HSE06 hybrid DFT gives a neutral sulfur monovacancy (VS) (site 1 of 4) in monoclinic YKGeS₄ (space group #4) (28-site supercell) a calculated largest energy gap near the Fermi level of 2.962 eV and a calculated E$_{LUMO}$ − E$_{HOMO}$ of 2.962 eV. In the lab, undoped YKGeS4 (P21) shows a band gap of 3.15 eV.

r2SCAN+D3(BJ)+SOC predicts that Ba$_{2}$CdB$_{2}$O$_{6}$ (100) (space group C2/m) (12.7 Å thick layer) has an ionisation energy of 4.26 eV.